{"formula": "bismuth(III) telluride (Bi2Te3)", "case": "Br_{Te} (3-fold site) in a sheet, 4.76% Br doping", "xc": "PBEsol", "height between the outermost atoms [Å]": 7.411, "mean distance from the doped site to its 3 nearest neighbours [Å]": 3.072, "change in area per atom [%]": 1.834}
{"formula": "rhombohedral CuKNb2O6", "sg": "R32, #155", "case": "V_{O}^0 (3-fold site), relative to the pure elements, supercell of 40 atoms", "xc": "PBEsol", "remark": "doubtful: it includes the strain energy of another functional's geometry", "formation energy [eV]": 4.56}
{"formula": "hexagonal indium monosulfide (InS)", "sg": "P6_3/mmc, #194", "case": "two-dimensional crystal, layer count 1", "xc": "PBEsol+D3(BJ)", "ionization energy [eV]": 6.43}
{"formula": "monoclinic Ge4SSnTe4", "sg": "Cm, #8", "case": "(010) surface, film thickness 6.3 Å", "xc": "HSE06@PBE", "calculated smallest direct gap [eV]": 1.026}
{"formula": "VTaC2", "sg": "P4/mmm", "case": "(110) surface, 8.6 Å film", "xc": "WC", "density of states within about 0.2 eV of the Fermi level [states/eV per atom]": 0.548}
{"formula": "monoclinic AlGaN4ScY", "sg": "Pm, #6", "xc": "LDA", "volume [Å³ per atom]": 12.8}
{"formula": "InGa4P5", "sg": "Cm", "case": "neutral Ga vacancy (site 3 of 4), 30-atom cell", "xc": "SCAN", "remark": "doubtful: the moment doesn't fit the electron count, so bands are partly filled on this k-mesh", "net spin moment of the cell [μB]": 1.405, "largest spin moment on one atom [μB]": 0.171}
{"formula": "Zn6As3BrCl2", "sg": "P31m", "case": "(10-10) surface, 6.2 Å film", "xc": "PET-MAD-S 1.6 (machine-learned potential)", "surface energy [J/m²]": 0.28}
{"formula": "Ag2CuSn", "sg": "P21/m", "case": "(010) surface, 9.1 Å film", "xc": "PBEsol", "surface energy [J/m²]": 0.81}
{"formula": "monoclinic C2CoN2S2", "sg": "C2/m, #12", "xc": "HSE06", "calculated gap between filled and empty levels [eV]": 1.358, "largest spin moment on one atom [μB]": 0.831, "expt.": "ordered moment 3.02 μB (for Co, 1.5 K, neutron powder diffraction)"}
{"formula": "tetragonal Hf2O6PbSr", "sg": "P4/mmm, #123", "xc": "PBE", "volume [Å³ per atom]": 14.2}
{"formula": "monoclinic AlGa5N6", "sg": "Cm, #8", "case": "Al_{Ga}^0 (site 1 of 5), relative to the pure elements, supercell of 24 atoms", "xc": "r²SCAN", "remark": "doubtful: it includes the strain energy of another functional's geometry", "formation energy [eV]": -1.94}